DFT results

Al2 C2 Cr3 Mo1 in P3m1, biaxially strained by +0.5% in the (10-10) plane / GGA-PBEsol / volume per atom: 11.5 Å3/atom
Fe10SnSi in C2/m / SevenNet-l3i5 (machine-learned potential) / volume per atom: 12.2 Å3/atom
Ag3 S1 Se3 V1 in R3m / r²SCAN / volume per atom: 28.5 Å3/atom
rhombohedral graphite (C) in R-3m, under uniaxial strain of +0.75% in the [11-20] direction / optB88-vdW / volume per atom: 8.8 Å3/atom [observed: unstrained C (R-3m): volume = 8.74 Å³/atom (diffraction)]
sillenite-type Bi12TiO20 / GGA-PBEsol / volume per atom: 15.8 Å3/atom [observed: volume = 16.09 Å³/atom (293 K, diffraction)]
Bi1 Ge1 Rb1 in P63mc / r²SCAN / volume per atom: 36.3 Å3/atom
Mn1 P1 Sr1 in P4/nmm / HSE06 (remark: doubtful) / volume per atom: 25.9 Å3/atom
Co1 Ge1 Ta1 in F-43m / r²SCAN / volume per atom: 15.1 Å3/atom
Co2 Mo3 Rh2 Ta1 in Fmm2 / r²SCAN / volume per atom: 13.9 Å3/atom
wolframite-type NiMoO4 in P2/c, biaxially strained by -1% in the (001) plane / SevenNet-l3i5 (machine-learned potential) / volume per atom: 11.0 Å3/atom
Mo1 Ta2 W4 in R-3m, under uniaxial strain of +2.4% in the [0001] direction / GGA-PBEsol / volume per atom: 16.3 Å3/atom
C10H10O2S2 in C2/c, biaxially strained by -0.75% in the (010) plane / rVV10 / volume per atom: 10.1 Å3/atom [observed: unstrained C10H10O2S2 (C2/c): volume = 10.54 Å³/atom (153 K, diffraction)]